Calculated properties

HSEsol predicts that Cu5InSi2Se8 (P1) has a calculated band gap of 0.74 eV.
hybrid DFT (HSE06) gives Li3PoF (Pm-3m) a calculated band gap of 3.15 eV.
hybrid DFT (HSE06) gives FrNb3O6 (R-3) a calculated band gap of 0.84 eV.
hybrid DFT (HSE06) gives Mg8B12O25Te (P-43m) a calculated band gap of 5.15 eV.
hybrid DFT (HSE06) gives ZnAl2As2Te (Pmn2_1) a calculated band gap of 1.98 eV.
DFT (r2SCAN) gives LiGaO2 (Fd-3m) a calculated band gap of 4.80 eV. As measured, LiGaO2 (Pna21) has a band gap of 5.6 eV (powder, optical band gap).
hybrid DFT (HSE06) predicts that HfZrSe4 (C2/c) has a calculated band gap of 1.00 eV.
hybrid DFT (HSE06) predicts that RbNaLi6Si8O20 (P2/m) has a calculated band gap of 6.02 eV.